Simulation summary

With optB88-vdW, we obtain for AlB₄N₅ (R3m) an atomic volume of 6.9 Å³ per atom.

With DFT-PBEsol, we obtain for intermetallic NiAgCu₂ (I4̄m2) an atomic volume of 12.4 Å³ per atom.

With DFT-PBEsol, we obtain for VNbSiN (R3m) (at 1.5 GPa) an atomic volume of 12.3 Å³ per atom.

Calculations on aluminum gallium zinc oxide (AlGaZnO₄) (R3m) with CHGNet 0.3.0 (machine-learned potential) yield an atomic volume of 10.7 Å³ per atom.

Calculations on magnesium zinc oxide (Mg₂ZnO₃) (P3̄m1) with DFT-r2SCAN yield an atomic volume of 11.1 Å³ per atom.

Calculations on Al2CO (P-6m2) with DFT-PBE yield an atomic volume of 10.7 Å³ per atom.

With GFN1-xTB (tight binding), we obtain for Ti₃V₃C₂N₄ (C2/m) (biaxially strained by +2.4% in the (001) plane) an atomic volume of 8.9 Å³ per atom.

With DFT-PBEsol, we obtain for In₂S₂Se (Cc) (biaxially strained by -4.5% in the (001) plane) an atomic volume of 22.0 Å³ per atom.

With SevenNet-l3i5 (machine-learned potential), we obtain for CrTiCN (R3m) (biaxially strained by -3% in the (0001) plane) an atomic volume of 9.1 Å³ per atom.

As measured, TiRu (Pm-3m) at ambient pressure has a volume of 14.47 Å³/atom (diffraction). With DFT-r2SCAN, we obtain for B2 TiRu (under an applied pressure of 4 GPa) an atomic volume of 14.2 Å³ per atom.

With PET-OMat-S (machine-learned potential), we obtain for scandium gallium oxide (ScGaO₃) (R3c) (-3% axial strain in the [0001] direction) an atomic volume of 10.8 Å³ per atom.

When GaSe (P63mc) is measured, the volume is 24.41 Å³/atom (diffraction). Calculations on 4H-GaSe with PBE+D3(BJ) yield an atomic volume of 24.5 Å³ per atom.